Calculated properties

r2SCAN+U predicts that SrCo<sub>2</sub>PtO<sub>6</sub> (space group #149) has an average volume per atom of 12.9 Å³/atom.
r2SCAN predicts that LuScFe<sub>3</sub>Co (space group #166) has an average volume per atom of 15.0 Å³/atom.
PBE predicts that Nb<sub>4</sub>NiP (space group #124) has an average volume per atom of 15.8 Å³/atom.
r2SCAN predicts that NaFe<sub>2</sub>O<sub>3</sub> (space group #2) has an average volume per atom of 10.3 Å³/atom. When NaFe2O3 (P-3m1) is measured, the volume is 10.42 Å³/atom (diffraction).
r2SCAN+rVV10 predicts that LiSrP (space group Pnma) has an average volume per atom of 21.4 Å³/atom.
PBE predicts that ScMg2Ir2Ga3 (space group P-6m2) has an average volume per atom of 17.6 Å³/atom.
PBE predicts that RbMgSb (space group #129) has an average volume per atom of 34.8 Å³/atom.
PBE predicts that TiNbSi (space group #189) has an average volume per atom of 16.4 Å³/atom.
PBE predicts that lead hexafluorozirconate (PbZrF<sub>6</sub>) (space group #225) has an average volume per atom of 23.0 Å³/atom.
r2SCAN gives tetragonal BiCoO3 (space group P4mm) an average volume per atom of 13.1 Å³/atom.
r2SCAN predicts that LiMnAlAs2 (space group P-4m2) has an average volume per atom of 21.2 Å³/atom.
r2SCAN predicts that Ho<sub>3</sub>InNF (space group #123) has an average volume per atom of 19.6 Å³/atom.